Simulation summary

[DFT-r2SCAN] Ir4CuGa3 (space group Fmmm): lattice constant a = 6.004 Å, b-axis length = 6.013 Å, cell parameter along the c axis = 12.00 Å, crystal density = 15.96 g/cm^3, mean nearest-neighbour (NN) spacing = 2.576 Å, average nearest-neighbor distance around Ga (CN = 8) = 2.600 Å
[PET-OMat-S (machine-learned potential)] Ga₂CoTi₆ (space group P-62m, no. 189): Hill-averaged shear modulus GH = 59.78 GPa, polycrystalline Young's modulus (Hill) = 153.6 GPa, elastic stiffness c11 = 200.0 GPa, elastic stiffness c12 = 77.65 GPa, elastic stiffness c13 = 86.03 GPa, elastic stiffness c33 = 173.0 GPa
[DFT-r2SCAN] ZrAuGaSn (space group Pmmm), Al substituting for Ga, 1 in 8: substitution energy E_sub = -0.11 eV
[DFT-HSE06] Zn₄CuIr₃ (space group I4/mmm, no. 139), substitutional Li impurity at the Zn site (Li_{Zn}), 12.5% Li substitution: average DOS within approximately ±0.4 eV of the Fermi level = 0.330 states/eV per atom
[r²SCAN+D3(BJ)] rutile-type SiO₂: computed largest Eg near the Fermi energy = 6.637 eV, computed HOMO-LUMO gap = 6.637 eV; vs experiment: optical gap = 8.75 eV (single crystal, 290 K, optical absorption threshold)
[DFT-PBEsol] Hf3ZrC4 (space group P4/mmm), Ta substituting for Hf (site 1 of 2), 1 in 12: average DOS within approximately ±0.4 eV of the Fermi level = 0.157 states/eV per atom
[r²SCAN+D3(BJ)] Zr₅P₂S₄ (space group R-3m, no. 166): average DOS within approximately ±0.4 eV of the Fermi level = 0.348 states/eV per atom
[DFT-r2SCAN] Cd₆MgSeTe₆ (space group R3m, no. 160), substitutional Sb impurity at the Se site (Sb_{Se}), 1/4 substitution: net spin magnetic moment per cell = 1 Bohr magnetons, maximum local spin moment = 0.304 Bohr magnetons
[DD-r²SCANH] Sn₃HfO₈ (space group Immm, no. 71), neutral Sn vacancy (V_{Sn}) (site 2 of 2), calculated in a cell of 24 atoms (remark: doubtful): computed largest Eg near the Fermi energy = 2.872 eV
[MACE-MPA-0 (machine-learned potential)] GaSc₅N₆ (space group Pmmm, no. 47), substitutional O impurity at the N site (O_{N}) (site 2 of 4), 1/24 substitution: substitution energy E_sub = -3.56 eV
[DFT-PBEsol] GaFe₈Hf₃ (space group Cm, no. 8), neutral Fe antisite on the Hf site (Fe_{Hf}) (next to 12 Fe, 3 Ga and 1 Hf), calculated in a cell of 36 atoms: mean radial displacement of the defect's first coordination shell (positive outward) = -0.053 Å, largest displacement of a host atom = 0.149 Å
[PET-OMat-S (machine-learned potential)] Rh₈CaSr₃ (space group Cm, no. 8), neutral Sr vacancy (V_{Sr}) (next to 3 Ca, 12 Rh and 1 Sr), 36-atom supercell, referenced to the pure elements: formation energy = 2.66 eV
[DFT-HSE06] Sn₂SrBa₃O₈ (space group Amm2, no. 38): V/N = 16.0 Å3/atom
[MVS] SrMg2InGe (space group I4mm), (100) surface, 6.8 Å film: average DOS within approximately ±0.2 eV of the Fermi level = 0.394 states/eV per atom
[DFT-HSE06] Ni6Cu3Sn2Sb (space group P-3m1), (10-10) surface, 7.2 Å film: computed band gap Eg = 0.00 eV
[DFT-r2SCAN] WTaZrHfSi₂ (space group Pmn2₁, no. 31): formation energy = -0.75 eV atom⁻¹
[DFT-PBEsol] Mg₃N₂(11-20) slab (space group R-3c, no. 167), 8.1 Å thick film: E_surf = 1.62 J/m²
[PET-OMAD-S (machine-learned potential)] Ta₄HfCN₃ (space group Cm, no. 8): formation energy = -1.10 eV atom⁻¹
[r²SCAN+SOC] Pt3Al (space group P4/mbm), Rh substituting for Al, 1 in 8: average DOS within approximately ±0.4 eV of the Fermi level = 0.750 states/eV per atom
[DFT (LDA)] VB₂ (space group P-3m1, no. 164), substitutional Te impurity at the B site (Te_{B}), 1/36 substitution (remark: doubtful: it includes the strain energy of another functional's geometry): substitution energy E_sub = 11.49 eV
[DFT-r2SCAN] Zn₂BaSb₂(100) slab (space group P4/nmm, no. 129), 12.6 Å thick film: mean nearest-neighbour (NN) spacing = 2.878 Å, slab thickness between the outermost nuclei = 10.62 Å, smallest interatomic separation = 2.679 Å
[DFT-HSE06] Ni₂MgCa₂O₆ (space group Amm2, no. 38): maximum local spin moment = 0.849 Bohr magnetons
[DFT-HSE06] Bi₂Zn₃MgSb₂N₈ (space group P1, no. 1): average nearest-neighbor distance around Zn (CN = 4) = 2.094 Å
[BEEF-vdW] ScSbSe₃ (space group P2₁/m, no. 11): V/N = 28.6 Å3/atom
[DFT-HSE06] CuWTi, (100)-oriented film, slab thickness of about 8 Å, indexed in the ordered cell, Cu atoms nearest the surface replaced with Ni: work function = 3.83 eV
[N12] CdPSe₂S, freestanding sheet: electron affinity (EA) = 4.00 eV
[DFT (LDA)] Sc₄GeBiTe₂ (space group P2/m, no. 10): average DOS within approximately ±0.4 eV of the Fermi level = 0.409 states/eV per atom
[SevenNet-0 (machine-learned potential)] InZnF₆ (space group R-3, no. 148): elastic stiffness c44 = 15.49 GPa, VRH Poisson's ratio = 0.058, polycrystalline longitudinal sound velocity = 2.666 km/s, isotropic aggregate VS = 1.826 km/s, Debye temperature (elastic) = 238.1 K
[DFT-r2SCAN] MgY4Ga3 (space group P4/mmm), neutral Y-on-Ga antisite (site 1 of 3), 32-atom cell: average DOS within approximately ±0.4 eV of the Fermi level = 0.747 states/eV per atom
[PBEsol0] InN (space group F-43m), Ag substituting for In, 1 in 16 (remark: doubtful: a hybrid seldom loses a moment, so this one has probably kept a false state from its start): computed HOMO-LUMO gap = 0.000 eV, net spin magnetic moment per cell = 0.000 Bohr magnetons, maximum local spin moment = 0.000 Bohr magnetons
[DFT-HSE06] ZrScSi (space group P-62m, no. 189), neutral Zr antisite on the Si site (Zr_{Si}) (next to 6 Sc and 3 Zr), 27-atom supercell, referenced to the pure elements (remark: doubtful: it includes the strain energy of another functional's geometry): formation energy = 3.77 eV
[DFT-HSE06] MgRu2Ge2 (space group I4/mmm), (100) surface, 8.4 Å film: work function = 4.57 eV